PET-MAD-S 1.6 (machine-learned potential) predicts that WTiRu2O8 (P2/m) has a lowest optical phonon at the zone centre (negative if imaginary) of 81.48 cm⁻¹.
DFT (PBEsol) gives tetragonal HfSiO4 (I41/amd) (+1.5% shear strain between [110] and [001]) a static dielectric constant of 12. As measured, unstrained HfSiO4 (I41/amd) has a static permittivity of 9.71 (powder, LCR meter at 1 MHz).